Simulation summary

MACE-MPA-0 (machine-learned potential) run on M-YTaO4 (C2/c) finished: mean atomic volume = 12.7 Å^3/atom [experimental value: YTaO4 (P2/c): volume = 12.21 Å³/atom (diffraction)]
r²SCAN run on Mg7Se2Te5 (R3m) finished: mean atomic volume = 31.5 Å^3/atom